{"formula": "C6H3Cl2OTl", "sg": "No. 14", "xc": "r2SCAN+rVV10", "E(VB) − E(VB−1) [eV]": 0.00}
{"formula": "HfTi4Zn", "sg": "No. 123", "xc": "r²SCAN", "wavelength of the reflectance dip [nm]": 420, "minimum reflectance of the dip [%]": 47}
{"formula": "ScNi9Ge2", "sg": "No. 123", "xc": "r²SCAN", "shear modulus G [GPa]": 84.2, "modulus of elasticity [GPa]": 221, "negative ratio of transverse to axial strain": 0.31, "D_calc [g/cc]": 8.67, "bulk modulus under hydrostatic loading [GPa]": 194, "Ranganathan–Ostoja-Starzewski anisotropy index": 0.64}
{"formula": "Rb3U3Ge2O13", "sg": "P-62c", "xc": "r2SCAN+U", "cell volume per atom [Å3/atom]": 16.9, "measured": "volume 16.68 Å³/atom (293 K, diffraction)"}
{"formula": "Hf3Ir2Sn3", "sg": "No. 189", "xc": "r²SCAN", "N(EF) including spin-orbit coupling [per eV per atom]": 0.49}
{"formula": "BaPtAuBiSb", "sg": "No. 11", "xc": "r2SCAN+rVV10", "N(EF) including spin-orbit coupling [per eV per atom]": 0.29}
{"formula": "Zr6Ga2B", "sg": "No. 189", "xc": "r²SCAN", "remark": "metallic, and in good metals electrons carry most of the heat", "Pugh ratio (K/G)": 1.96, "longitudinal sound velocity [km s⁻¹]": 5.36, "transverse wave speed cT [km s⁻¹]": 2.96, "average sound velocity [km s⁻¹]": 3.29, "TD [K]": 365, "minimum lattice thermal conductivity κ_min [W/m-K]": 0.87}
{"formula": "Mn6AlSi", "sg": "P4/mmm", "xc": "r²SCAN", "shear modulus G [GPa]": 80.0, "modulus of elasticity [GPa]": 192, "negative ratio of transverse to axial strain": 0.20, "D_calc [g/cc]": 6.11, "bulk modulus under hydrostatic loading [GPa]": 106, "Ranganathan–Ostoja-Starzewski anisotropy index": 0.82}
{"formula": "Ti2Ta2Co", "sg": "I4/mmm", "xc": "r²SCAN", "magnetic moment per atom [Bohr magnetons per atom]": 0.00}
{"formula": "UO2At", "sg": "Cmcm", "xc": "r2SCAN+rVV10", "absolute value of the spin moment μS at the U site (SOC included) [Bohr magnetons]": 0.81}
{"formula": "C13H15F5OZn", "sg": "No. 2", "xc": "r2SCAN+rVV10", "Bader partial charge averaged over Zn sites [e]": 1.14, "Bader partial charge averaged over H sites [e]": 0.00, "Bader partial charge averaged over C sites [e]": 0.26, "Bader partial charge averaged over O sites [e]": -1.21, "Bader partial charge averaged over F sites [e]": -0.68}
{"formula": "FePd6Au2", "sg": "No. 12", "xc": "r²SCAN", "principal EFG component Vzz at the Fe site [×10²¹ V/m²]": -1.91, "Fe-site field-gradient asymmetry parameter": 0.58}
{"formula": "Mg14CoAlO16", "sg": "Pmmm", "xc": "r2SCAN+U", "m*h,a [m_0]": 2.9}
{"formula": "Na2Cd(SeO4)2·2H2O", "sg": "P21/c", "xc": "r²SCAN", "E(VB) − E(VB−1) [eV]": 0.00}
{"formula": "CsTiP2S8", "sg": "No. 9", "xc": "r2SCAN+rVV10", "m*_DOS (electrons) [m_0]": 14, "Nc at 300 K [cm^-3]": 1.3e+21, "energy separation to the next conduction band [eV]": 0.00, "hole effective mass mh* [m_0]": 4.2, "density-of-states mass md* for holes [m_0]": 4.1, "effective valence band density of states (300 K) [cm^-3]": 2.1e+20}
{"formula": "TiPdIn2", "sg": "No. 123", "xc": "r²SCAN", "Ti 3d partial density of states at the Fermi level per eV per Ti atom": 0.96, "Pd 4d partial density of states at the Fermi level per eV per Pd atom": 0.16, "In 5s partial density of states at the Fermi level per eV per In atom": 0.014, "In 5p partial density of states at the Fermi level per eV per In atom": 0.21}
{"formula": "Ti2Nb4Ge5", "sg": "No. 72", "xc": "r²SCAN", "Ti 3d partial density of states at the Fermi level per eV per Ti atom": 0.63, "Nb 4d partial density of states at the Fermi level per eV per Nb atom": 0.76, "Ge 4s partial density of states at the Fermi level per eV per Ge atom": 0.011, "Ge 4p partial density of states at the Fermi level per eV per Ge atom": 0.083}
{"formula": "HoZrSb", "sg": "No. 139", "xc": "r2SCAN+rVV10", "absorption cross section per unit volume of a small sphere in water from 400 to 700 nm [μm²/μm³]": 16, "absorption cross section per unit volume of a small sphere in water from 700 to 1350 nm [μm²/μm³]": 7.9}
{"formula": "CaAu4Zn6", "sg": "No. 187", "xc": "r²SCAN", "density of electronic states at εF [per eV per atom]": 0.34}
{"formula": "C8H10N6O5", "sg": "P21", "xc": "r2SCAN+rVV10 shifted to the HSE06 gap", "static index of refraction (electronic only)": 1.78, "optical permittivity ε_opt": 3.18, "refractive index at a wavelength of 589 nm": 1.86, "optical anisotropy Δn in the long-wavelength limit": 0.125, "589 nm birefringence": 0.166, "reciprocal dispersive power": 11}
{"formula": "Y5InSn2", "sg": "I4/mcm", "xc": "r²SCAN", "average Bader volume of Y [Å3]": 20.3, "average Bader volume of In [Å3]": 48.7, "average Bader volume of Sn [Å3]": 39.4}
{"formula": "LaTi2Ni2", "sg": "No. 139", "xc": "r²SCAN", "remark": "metallic, and in good metals electrons carry most of the heat", "Pugh ratio (K/G)": 2.93, "longitudinal sound velocity [km s⁻¹]": 4.76, "transverse wave speed cT [km s⁻¹]": 2.30, "average sound velocity [km s⁻¹]": 2.59, "TD [K]": 293, "minimum lattice thermal conductivity κ_min [W/m-K]": 0.75}
{"formula": "Ca6AuN3", "sg": "No. 11", "xc": "HSE", "calculated electronic band gap [eV]": 0.00}
{"formula": "Ba2CrAmO6", "sg": "No. 225", "xc": "r2SCAN+U", "cell volume per atom [Å3/atom]": 14.1}